With PBE+U, we obtain for BaCoO5P (C2, #5) an enthalpy of formation of -2.57 eV per atom. With PBEsol, we obtain for AgCsO (I4/mmm, #139) (relaxed from I-4m2) a lowest optical phonon frequency at Γ (imaginary shown as negative) of 34.21 cm⁻¹, an average high-frequency dielectric constant of 4.013 and a directionally averaged long-wavelength refractive index of 2.003. Calculations on Al3Co (P4/mmm, #123) (under uniaxial strain of -1.2% in the [100] direction) with EAM (force field) yield a volume of 15.1 A^3/atom. Calculations on Pb2SSe (P3m1) with PET-OMAD-S (machine-learned potential) yield an elastic stiffness constant C11 of 45.71 GPa, an elastic stiffness constant C12 of 55.68 GPa, an elastic stiffness constant C13 of 6.98 GPa, an elastic stiffness constant C33 of 78.02 GPa and an elastic stiffness constant C44 of 12.67 GPa. With PBEsol, we obtain for NaLiGa2Se4 (C2221) (+1.5% uniaxial strain along [010]) an electron effective mass m* of 0.25 m_0. With PBE, we obtain for CdZn4S5 (I-4m2) (remark: without LO-TO splitting) a highest Γ-point phonon frequency of 317 cm⁻¹. With r2SCAN+rVV10, we obtain for PbSSeSn (P-6m2, #187) (under 2 GPa) a unit-cell parameter a of 3.776 Å, a c lattice constant of 20.78 Å, a mass density of 5.657 g/cc, an average nearest-neighbor distance of 2.667 Å, a minimum first-shell coordination distance d_min of Sn of 2.693 Å and a longest Sn–neighbour distance in the first coordination sphere of 2.693 Å. With PBEsol, we obtain for Sc3BPb (Pm-3m) a polycrystalline P-wave velocity of 5.518 km/s, a polycrystalline shear wave velocity of 3.466 km/s and a θ_D from elastic constants of 420.0 K. Calculations on As2BGa (P-4m2, #115) with PBE yield an elastic stiffness constant C33 of 168.3 GPa, an elastic stiffness constant C44 of 76.26 GPa, a ν (Hill average) of 0.203, an empirically estimated Vickers hardness of 9.712 GPa, a polycrystalline P-wave velocity of 5.777 km/s and a polycrystalline shear wave velocity of 3.526 km/s. With r2SCAN, we obtain for MoSi6TiV (P2, #3) a volume of 13.3 A^3/atom. Calculations on trigonal Se (P3121, #152) (under uniaxial strain of +2% in the [11-20] direction) with HSE06@PBE yield a calculated direct band gap of 1.754 eV. As measured, unstrained Se (P3221) has a smallest direct gap of 1.95 eV (at an unstated temperature). Calculations on W2N (P-31m) (+1% biaxial strain in the (0001) plane) with PBE yield a density of states N(E) averaged over approximately E_F ± 0.2 eV of 0.477 states/eV per atom, an energy difference ΔE with respect to the unstrained lattice of 2.109 meV atom⁻¹ and a mean in-plane stress (negative in compression) of 2.986 GPa. Calculations on a 2D sheet of ordered GaTe0.5Se0.5 (+1.5% uniaxial strain along the shortest lattice vector) with PBEsol (remark: doubtful) yield an ionization potential (IP) of 5.62 eV. Calculations on BrCu (Pa-3, #205) (under 6 GPa) with PET-OMAD-S (machine-learned potential) (remark: without LO-TO splitting) yield a highest Γ-point phonon frequency of 237 cm⁻¹. As measured, BrCu (F-43m) at ambient pressure has a highest zone-centre phonon of 138 cm⁻¹ (single crystal, 80 K, Raman). Calculations on Fe2CoNi (Pmmm) with SevenNet-0 (machine-learned potential) yield an enthalpy of formation of -0.05 eV per atom. Calculations on Fe3Ni7Pr (R-3c, #167) with PBE yield a unit-cell parameter a of 7.259 Å and a c lattice constant of 19.74 Å. With PBEsol, we obtain for 6H-Ba4O9Ta2 (P63/m, #176) (+1.2% (0001) biaxial strain) a strain perpendicular to the (0001) plane of -1.308 %. With EAM (force field), we obtain for hcp Ru (P63/mmc, #194) (-1% (0001) biaxial strain) a lowest optical phonon frequency at Γ (imaginary shown as negative) of 150.0 cm⁻¹. With PBE, we obtain for β-N4Si3 (P63/m, #176) (uniaxial ε_[11-20] = +3%, ε_⊥ = 0) a calculated direct band gap of 4.406 eV. When unstrained N4Si3 (Fd-3m) is measured, the band gap is 5.05 eV. Calculations on O5SeSn (Pnma, #62) with HSEsol yield a calculated band gap of 1.14 eV. With PET-OMAD-S (machine-learned potential), we obtain for AlBNP (Cm, #8) a volume of 11.7 A^3/atom. With HSE06@PBE, we obtain for GaInS3 (Cm, #8) (constrained to the InGaSe3 lattice) a calculated band gap of 0.90 eV. In the lab, unstrained GaInS3 (P61) shows a band gap of 2.73 eV (imaging spectroscopic ellipsometry). Calculations on CuOSSb (R3m, #160) with PBE (remark: doubtful) yield a reciprocal of the direction-averaged inverse hole effective mass of 0.566 m_0. Calculations on O6RuSr2Ti (I4/m, #87) (+0.8% (001) biaxial strain) with LAK yield a density of states N(E) averaged over approximately E_F ± 0.2 eV of 0.214 states/eV per atom, an electron spin polarization in an energy window around E_F of -100 % and a largest local spin magnetic moment μ_spin of 1.489 μB.